When lead cobalt tungstate (Pb2CoWO6) [C2/m] is calculated with HSE06 hybrid DFT, the calculated direct gap Eg^dir is 3.13 eV and the calculated band gap with SOC is 2.91 eV. We ran HSE06 hybrid DFT on cesium iron oxide (Cs4FeO3) [P-1] and found that its calculated direct gap Eg^dir is 2.55 eV. When C5H5NO2 [P2_12_12_1] is calculated with r2SCAN+rVV10, the calculated direct gap Eg^dir is 3.91 eV. When sodium chromium fluoride (Na2CrF5) [C2/c] is calculated with HSE06 hybrid DFT, the calculated direct gap Eg^dir is 4.94 eV. We ran HSE06 hybrid DFT on rubidium zinc bromide (Rb2ZnBr4) [P2_1/c] and found that its calculated direct gap Eg^dir is 5.07 eV and its calculated band gap with SOC is 4.98 eV. When HgMn(SeO4)2 [C2/m] is calculated with HSE06 hybrid DFT, the calculated direct gap Eg^dir is 2.43 eV and the calculated band gap with SOC is 2.27 eV. When C6H12N2O8 [P21/c] is calculated with r2SCAN+rVV10, the calculated direct gap Eg^dir is 4.28 eV. When CuBS2 [P21] is calculated with HSE06 hybrid DFT, the calculated direct gap Eg^dir is 2.00 eV and the calculated band gap with SOC is 1.96 eV. Measurements on CuBS2 (I-42d) find a band gap of 3.61 eV (powder, UV-Vis diffuse reflectance) and an optical gap of 3.61 eV (at an unstated temperature, by diffuse reflectance, on a powder). We ran r2SCAN+U+rVV10 on As2MoO7 [P2_1/c] and found that its calculated direct gap Eg^dir is 3.18 eV. When manganese platinum oxide (MnPt2O6) [P-31m] is calculated with HSE06 hybrid DFT, the calculated direct gap Eg^dir is 1.34 eV. When Pr2GeBrCl [P3m1] is calculated with HSE06 hybrid DFT (remark: 4f levels left out), the calculated direct gap Eg^dir is 0.77 eV. When copper scandium chromium oxide (Cu2ScCrO4) [P-3m1] is calculated with HSE06 hybrid DFT, the calculated direct gap Eg^dir is 3.60 eV.